Within r2SCAN+SOC, the scandium silver silicide ScAg$_{5}$Si (P4/mmm) is found to have a density of states N(E) averaged over approximately E$_{F}$ ± 0.2 eV of 0.483 states/eV per atom. Within PET-MAD-S 1.6 (machine-learned potential), VZn (P21/m) is found to have an E$_{form}$ of -0.1 eV/atom. Within MACE-MPA-0 (machine-learned potential), La3YSe6 (P3m1) is found to have a lowest zone-center optical phonon frequency (negative if imaginary) of 40.33 cm⁻¹. the strontium titanium fluoride SrTiF$_{5}$ (C2/c) was studied in GGA-PBEsol, where its volume equals 16 Å^3/atom. Hf2Ge (I4/mcm) (-1% uniaxial strain along [110]) was studied in r2SCAN+SOC, where its volume equals 19 Å^3/atom. Ba$_{4}$Si$_{2}$Se$_{3}$S$_{5}$ (P1) was studied in r2SCAN+D3(BJ)-ATM, where its E$_{form}$ equals -1.9 eV/atom. SnIn$_{2}$TeO$_{8}$ (Cmmm) was studied in SCAN+rVV10, where its E$_{form}$ equals -1.7 eV/atom. ZrVGa (P4/nmm) (on the lattice of ZrVSi) was studied in HSE, where its computed bandgap energy equals 0.0 eV. Ge2SSe3 (P-1) was studied in r²SCAN (remark: doubtful: it includes the strain energy of another functional's geometry), where its E$_{form}$ equals -0.2 eV/atom. the cadmium yttrium selenide CdY$_{4}$Se$_{7}$ (Cm) was studied in LDA, where its computed smallest valence-to-conduction band gap at the same k-point equals 1.057 eV. the cesium rubidium bromide Cs$_{3}$RbBr$_{4}$ (Cmmm) (+1% [001] uniaxial strain) was studied in GGA-PBEsol (remark: without LO-TO splitting), where its top zone-centre optical mode equals 87 cm⁻¹. Within TPSSh, the beryllium cadmium oxide BeCdO$_{2}$ (I-42d) (at 3 gigapascals) is found to have a computed smallest valence-to-conduction band gap at the same k-point of 2.434 eV. Within r²SCAN, Ca$_{2}$Mg$_{3}$Al intermetallic (R-3m) is found to have an electron-phonon resistivity at 300 K of 15 micro-ohm cm. the titanium niobium selenide TiNbSe (P4/nmm) was studied in r2SCAN+D3(BJ), where its computed bandgap energy equals 0.0 eV. Within LDA, BaCaF4 (I41/amd) is found to have a volume of 15 Å^3/atom. Within rVV10, AlInPAs (Pmm2) (biaxially strained by +1% in the (001) plane) is found to have a volume of 25 Å^3/atom. Within SCAN+rVV10, C3GeSi6 (R3m) is found to have a density of states N(E) averaged over approximately E$_{F}$ ± 0.2 eV of 0.145 states/eV per atom. Within HSE, Ga$_{2}$Al$_{2}$GeAs$_{2}$Se (C2) is found to have a volumetric mass density of 4.379 g/cm3, a mean distance to the closest neighbouring atom of 2.447 Å, a unit cell dimension a of 12.80 Å, a lattice parameter b of 5.712 Å, a unit-cell parameter c of 5.712 Å and a lattice angle β of the conventional cell of 116.0 deg. Within OFR2, the zinc telluride ZnTe is found to have a volume of 28 Å^3/atom. In experiments on it, the volume is 28.08 Å³/atom (diffraction). Within r2SCAN+D3(BJ)-ATM, CdAg2TiS4 (I-4) is found to have a directionally averaged hole effective mass (harmonic mean) of 0.956 m_e. CdTe (R3m) was studied in RS-DDH, where its computed bandgap energy equals 1.5 eV. As measured, CdTe (zincblende, F-43m) has a band gap of 1.49 eV (298 K, direct). the lanthanum indium telluride LaInTe$_{2}$ (Amm2) was studied in LDA, where its E$_{form}$ equals -1.1 eV/atom. the zirconium mercury nitride Zr$_{2}$HgN (Cmcm) was studied in GGA-PBEsol, where its volume equals 16 Å^3/atom. Within r²SCAN, Ni2Zn2Ge (P-3m1) is found to have an electron-phonon resistivity at 300 K of 9 micro-ohm cm. the hafnium tin selenide HfSn$_{2}$Se$_{6}$ (R-3) (+2.4% [11-20] uniaxial strain) was studied in rev-vdW-DF2, where its volume equals 27 Å^3/atom. Within r²SCAN, Al$_{6}$GaAs$_{5}$P$_{2}$ (R3m) is found to have an electron band mass of 0.33 m_e. Within r²SCAN, MnCu$_{8}$ intermetallic (I4/mmm) (remark: not the ground state) is found to have a magnetization M of 0.5 Bohr magnetons per atom. MgScCu$_{2}$ intermetallic (Fm-3m) (biaxially strained by +2% in the (111) plane) was studied in LDA, where its density of states N(E) averaged over approximately E$_{F}$ ± 0.2 eV equals 0.739 states/eV per atom and its Fermi velocity averaged over the Fermi surface equals 4.589 10⁵ m/s. Within mBEEF, TiRhAl5 (P4/mmm) is found to have a computed bandgap energy of 0.0 eV. Within GGA-PBEsol, AuPdSn intermetallic (P4/nmm) is found to have a computed bandgap energy of 0.0 eV. Li$_{2}$KSbS$_{4}$ (I-42m) was studied in r²SCAN, where its E$_{form}$ equals -1.0 eV/atom. BaSiF$_{6}$ (Fm-3m) was studied in GGA-PBEsol, where its incompressibility equals 50 GPa.